DFT results

At the hybrid DFT (HSE06) level, the WAlO4(010) surface (Cmmm) (6.6 Å thick) shows a work function of 5.19 eV.

At the MS-B86bl level, Dy2AuAl6Si4 (R-3m) (remark: not the ground state) shows a density of states within about 0.4 eV of the Fermi level of 0.586 states/eV per atom, a spin polarisation near the Fermi level of -65.04 % and a largest spin moment on one atom of 4.450 μB.

At the DFT-PBEsol level, ScFe2Al4 (I4/mmm) shows a density of states within about 0.4 eV of the Fermi level of 0.616 states/eV per atom, a spin polarisation near the Fermi level of -4.97 % and a largest spin moment on one atom of 1.575 μB.

According to DFT-PBEsol, LiScPb2O6 (R3) has a formation energy of -1.73 eV per atom.

According to DFT (r2SCAN), the PtCuAl4(100) surface (C2/m) (13.4 Å thick) has a surface energy of 1.36 J/m².

According to DFT-PBEsol, Ba2Au5Sb2As (P-4m2) has a volume of 25.5 Å³ per atom.

According to DFT (r2SCAN), Bi substituting for Sn (site 1 of 2) in Ba4Sn3O10 (I4/mmm) (1 out of 6) has a lattice constant a of 4.183 Å, a lattice constant c of 30.07 Å, a mean distance from the doped site to its 6 nearest neighbours of 2.172 Å and a change in volume per atom of 2.757 %.

According to r2SCAN+SOC, a neutral W vacancy defect in ordered TaW0.5Mo0.5 (Fm-3m) (relative to the pure elements, supercell of 32 atoms) has a formation energy of 3.32 eV.

According to hybrid DFT (HSE06), Te substituting for O in rutile GeO2 (P4_2/mnm) (1 out of 32) has a calculated widest gap near the Fermi level of 1.722 eV and a calculated gap between filled and empty levels of 1.722 eV. Measurements on undoped GeO2 (rutile, P42/mnm) find a band gap of 4.68 eV (10 K, optical absorption).

According to DFT-PBEsol, the (010) surface of Fe4Co4PtNi (Amm2) (7.2 Å film) has a work function of 4.77 eV.

At the DFT (r2SCAN) level, Fe substituting for Co (4-fold site) in MgCo6AsP3 (P-6m2) (1 out of 18) (remark: doubtful: the cells may be in different spin or electronic states, so their differences needn't come from the stated change) shows a density of states within about 0.4 eV of the Fermi level of 0.484 states/eV per atom and a net spin moment of the cell of 6.045 μB.

According to r2SCAN+SOC, the Cu2SiTe3(100) surface (Imm2) (8.4 Å thick) (remark: doubtful: it includes the strain energy of another functional's geometry) has a surface energy of 0.30 J/m².

According to hybrid DFT (HSE06), Ag3PTe4 (Pmn21) has a calculated band gap of 0.77 eV.

At the DFT (r2SCAN) level, La3NiAl5 (P31m) shows a lattice constant a of 7.246 Å and a lattice constant c of 4.540 Å.

According to OFR2, MoPt3Cu2 (P4/mmm) (remark: doubtful: it includes the strain energy of another functional's geometry) has a formation energy of -0.24 eV per atom.

According to PET-OMat-S (machine-learned potential), the RuAgCu2(11-20) surface (P3m1) (4.0 Å thick) has a surface energy of 1.54 J/m².